Simulation summary

With r2SCAN+rVV10, we obtain for the (0001) face of rhombohedral BiSbTe₂S (#160) a surface energy of 0.16 J/m2.
Calculations on alpha-MnMoO4-type CrVO₄ (#12) with r2SCAN+U yield a capacity on filling it with Li of 154 mAh/g.
With PBEsol, we obtain for Sc3ZrN4 (Cmmm) a magnetic moment of 0.00 μB/atom.
With DD-RSH-CAM, as a correction to r2SCAN+rVV10, we obtain for the (2 0 -1) face of monoclinic Ba(BrO₃)₂·H₂O (#15) (remark: about 0.3 eV less on a face of like energy) an ionisation energy by DD-RSH-CAM of 9.77 eV and an electron affinity by DD-RSH-CAM of 1.42 eV.
Calculations on the (1 0 2) face of tetragonal ordered Mg₀.₂₅Zn₀.₇₅S (#121) (slab: large) with the study of adsorption in HSE06+D4 (starting from r2SCAN's structures) yield an adsorption energy of H by HSE06+D4 of 1.91 eV.
With r2SCANh, we obtain for Cu8SnGe7O8N8 (Cm) a computed band gap of 1.82 eV.
With r²SCAN, we obtain for HfTaPd6 (P4/mmm) a bulk modulus of 209 GPa.
With r²SCAN, we obtain for rhombohedral PaSc₃Ru₃ (#160) a magnetic moment of 0.00 μB/atom.
Calculations on hexagonal CaPd₂Al₃ (#191) with r²SCAN yield a spin polarisation of the current, negative for the minority spin of 0.00 %, a lowest plasma frequency of any direction of 5.43 eV, a highest plasma frequency of any direction of 5.90 eV, a resistivity times mean free path of 11.5 10⁻¹⁶ Ω m², a resistivity times mean free path, along the best axis of 11.0 10⁻¹⁶ Ω m² and a resistivity times mean free path, along the worst axis of 11.8 10⁻¹⁶ Ω m².
With DD-r2SCANH, we obtain for wurtzite-derived Mg₂PN₃ a computed band gap of 6.16 eV. In experiments on it, the band gap is 5.0 eV (powder, diffuse reflectance).
With r²SCAN, we obtain for the (1 1 1) face of tetragonal Ta₄AlGe (#97) a work function of 4.14 eV.
Calculations on Ba3Sn2O7 (I4/mmm) with a fit to the RPA's screening (on r2SCAN's bands) yield an inverse range of the screening of 1.40 Å⁻¹.
Calculations on trigonal CaZn₂N₂ (#164) with r2SCAN+rVV10 yield a bulk modulus of 139 GPa.
Calculations on a dilute Ti solute in CoNi3Si4 (Pm) with r²SCAN yield a heat of solution of Ti of 0.31 eV, a heat of solution of Ti at saturation of 2.18 eV and a change of volume by one atom of Ti of 3.5 Å³.
Calculations on cubic LiEu₄B₃N₆ (#229) with r²SCAN yield a volume of 14.0 Å³/atom. When it is measured, the volume is 14.62 Å³/atom (diffraction).
Calculations on the Oᵢ defect in monoclinic HfZr₅N₅ (#12) with r²SCAN yield a binding energy of one added O atom of 4.91 eV, a volume that one added O atom takes up of -0.5 Å³ and a change of the cell's net moment with one O atom added of 0.00 μB.
With r²SCAN, we obtain for the (1 3 0) face of tetragonal LaRu₄B₄ (#86) (remark: on (130), with the saddle 0.94 eV below the gas) a barrier to splitting gaseous H2O in r2SCAN of 0.00 eV.
With r2SCAN+U, we obtain for orthorhombic Na₃MoO₄ (#31) a density of 3.07 g/cm³ and an energy above competing phases of 60 meV/atom.
Calculations on the (1 3 1) face of orthorhombic ThFe₂SiC (#63) with r²SCAN yield a surface energy of 2.10 J/m2.
With HSE06, we obtain for orthorhombic Ba₂CoO₄ (#62) a formation energy of -2.12 eV/atom.
Calculations on the (1 0 -1) face of monoclinic BaV₃O₈ (#11) with r2SCAN+U yield an ionization potential of 6.27 eV.
With the study of doping limits (r2SCAN, against HSE06's band edges), we obtain for tetragonal Sr₂OTe (#129) a n-type doping limit below the conduction-band bottom of -0.909 eV and a p-type doping limit above the valence-band top of -0.04 eV.
With r2SCANh, we obtain for rhombohedral Sn₁₅TaTe₁₆ (#160) a density of 6.39 g/cm³ and an energy above competing phases of 77 meV/atom.
Calculations on NiAs-type CuSn (P63/mmc) (metal: Zn, role: anode) with r²SCAN yield a mean voltage with Zn down to 0.05 V of 0.10 V, a capacity for Zn down to 0.05 V of 471 mAh/g and a change of volume with Zn down to 0.05 V of 85 %.